DFT results

MACE-MPA-0 (machine-learned potential) run on ScAl3O6 (R3), +3.6% uniaxial strain along [0001] finished: total energy per atom referenced to zero strain = 10.84 meV per atom, uniaxial stress σ (positive in tension) = 10.35 GPa
SevenNet-l3i5+D3(BJ) (machine-learned potential) run on GaCu₂ScO₄ (P3̄m1, #164) finished: volume = 11.9 Å3/atom
PBEsol run on MnFeSr₂O₆ (Fm3̄m, #225) finished: mass per unit volume = 5.791 g/cc, mean NN distance = 2.053 Å, unit cell dimension a = 7.595 Å, average of the 6 shortest interatomic distances from the Mn site = 1.904 Å
PBE run on MoSSe, sheet (remark: doubtful) finished: electron affinity = 4.53 eV
r²SCAN+D4 run on InCuS₂ (P6₃/mmc, #194) finished: C33 = 233.9 GPa, C44 = 2.01 GPa, Hill-averaged Poisson ratio = 0.406
PBE run on HgBe3S3Se (P3m1) finished: C33 = 181.8 GPa, C44 = 22.81 GPa, Hill-averaged Poisson ratio = 0.298, longitudinal sound velocity v_l (polycrystalline) = 4.995 km s⁻¹, transverse elastic wave velocity in the polycrystal = 2.681 km s⁻¹, Θ_D (elastic) = 341.9 K
PBEsol run on VHfO₄ (P4̄m2, #115) finished: mass per unit volume = 8.165 g/cc, unit cell dimension a = 3.442 Å, c = 5.037 Å, average of the 4 shortest interatomic distances from the V site = 1.945 Å
PBEsol run on ordered Ta₁.₅Nb₀.₅VN₃ (P321, #150), (0001)-plane biaxial strain: +1.6% finished: ε_⊥ (normal to the (0001) plane) = -0.686 %
PBEsol run on CoNiSi4 (C2/m), -2.4% biaxial strain in the (001) plane, other dimensions held finished: mean NN distance = 2.257 Å, shortest Ni–X distance (X in the first shell) = 2.264 Å, longest Ni–neighbour distance in the first coordination sphere = 2.314 Å
PBE+D3(BJ) run on Sn₅CuO₆ (Cm, #8), under 10 GPa finished: volume = 14.2 Å3/atom
PBEsol run on ordered Ga₀.₇₅Al₀.₂₅N (R3m, #160) finished: volume = 11.1 Å3/atom
EAM (force field) run on AgAl (C2/m, #12) finished: volume = 16.7 Å3/atom; vs measured: AgAl (R-3m): volume = 17.18 Å³/atom (diffraction)